Q: What does r²SCAN give for LiCa₂AgI₆ (R3)?
A: The volume is 36.3 Å³ per atom.

Task: estimate the HSE06 result for TiBiS₂ (P6̄m2).
Answer: bulk modulus 76 GPa

Task: estimate the r²SCAN result for KNS₃ (R3m).
Answer: volume 24.2 Å³ per atom

Q: What does LDA give for NaInSnF₆ (P312) (remark: doubtful: it includes the strain energy of another functional's geometry)?
A: The heat of formation is -2.56 eV per atom.

Task: estimate the HSE06 result for GaAl₂N₃ (I4̄m2).
Answer: calculated E_gap 4.48 eV
As measured, GaAl2N3 (alloy, P63mc) has a band gap of 4.87 eV (film, optical transmittance and reflectance).

Q: What does r2SCAN+D3(BJ) give for InY4Zn2Al (R-3m)?
A: The density of states within about 0.2 eV of the Fermi energy is 0.555 states/eV per atom.

Task: estimate the HSE06 result for ordered Mo₀.₅W₀.₅Au₄ (Cmmm).
Answer: density of states within about 0.2 eV of the Fermi energy 0.380 states/eV per atom

Task: estimate the PET-OMat-S (machine-learned potential) result for BaAuAs (P6̄m2) (remark: without LO-TO splitting).
Answer: highest-frequency Γ mode without LO–TO splitting 129 1/cm

Task: estimate the PBEsol result for TlGa₂Al₃As₆ (P3m1).
Answer: volume 24.0 Å³ per atom

Q: What does PBEsol give for HfCoGe₂ (P4/nmm) (+4.5% biaxial strain in the (110) plane, other dimensions held)?
A: The lowest zone-center optical phonon frequency (negative if imaginary) is 77.80 1/cm.

Task: estimate the PBEsol result for Cu₃P₂ (P4̄m2).
Answer: ρλ figure of merit for c-axis transport 14.60 10⁻¹⁶ Ω m²

Task: estimate the PBEsol result for RhPdCuAl (F4̄3m) (+2% biaxial strain in the (111) plane).
Answer: lowest zone-center optical phonon frequency (negative if imaginary) 161.5 1/cm

Q: What does PBEsol give for SrMgSeTe (R3m)?
A: The bulk modulus is 47 GPa.

Task: estimate the r2SCAN+D3(BJ)-ATM result for Lu₂Si₂O₇ (C2/m).
Answer: average high-frequency dielectric constant 3.104 and static refractive index n(0) averaged over directions 1.762
Experimentally, Lu2Si2O7 (C2/m) has a refractive index of 1.74 (Ce-doped).

Q: What does optB86b-vdW give for W₂Ta (Cmcm)?
A: The density of states within about 0.2 eV of the Fermi energy is 0.409 states/eV per atom.

Q: What does SevenNet-l3i5 (machine-learned potential) give for Mo₂Si₃C₅ (R3m)?
A: The Voigt–Reuss–Hill shear modulus is 74.65 GPa, the E_Hill is 201.6 GPa, the C11 is 367.6 GPa, the C12 is 173.6 GPa, the C13 is 131.7 GPa and the C33 is 409.6 GPa.